DFT results

r2SCAN run on monoclinic Er2Si2O7 [No. 12] finished: modulus of elasticity in shear = 67 GPa, Young modulus = 177 GPa [experiment: Young's modulus 182 GPa (beta (type C), ceramic, 300 K, nanoindentation)]
r2SCAN run on orthorhombic GdInO3 finished: modulus of elasticity in shear = 64 GPa, Young modulus = 170 GPa
r2SCAN run on tetragonal Zr5Zn4 [No. 139] finished: modulus of elasticity in shear = 50 GPa, Young modulus = 131 GPa
r²SCAN+rVV10 run on orthorhombic Hf3ZnN [No. 63] finished: modulus of elasticity in shear = 106 GPa, Young modulus = 262 GPa
r2SCAN run on Hf2C [Fd-3m] finished: modulus of elasticity in shear = 79.1 GPa, Young modulus = 202 GPa
r2SCAN run on double perovskite Sr2GdRuO6 finished: modulus of elasticity in shear = 67 GPa, Young modulus = 175 GPa
r2SCAN run on hexagonal TbHTe [No. 187] finished: modulus of elasticity in shear = 57 GPa, Young modulus = 135 GPa
r2SCAN run on cubic BaPdGa [No. 198] finished: modulus of elasticity in shear = 10 GPa, Young modulus = 27 GPa
r2SCAN run on ScMn4Al8 [I4/mmm] finished: modulus of elasticity in shear = 84 GPa, Young modulus = 197 GPa
r2SCAN run on hexagonal ZrTiInN [No. 186] finished: modulus of elasticity in shear = 92 GPa, Young modulus = 229 GPa
r²SCAN+rVV10 run on monoclinic CuC3N3H5SBr [No. 14] finished: modulus of elasticity in shear = 6 GPa, Young modulus = 17 GPa
r2SCAN run on Ba4Sc3O10 [I4/mmm] finished: modulus of elasticity in shear = 47 GPa, Young modulus = 125 GPa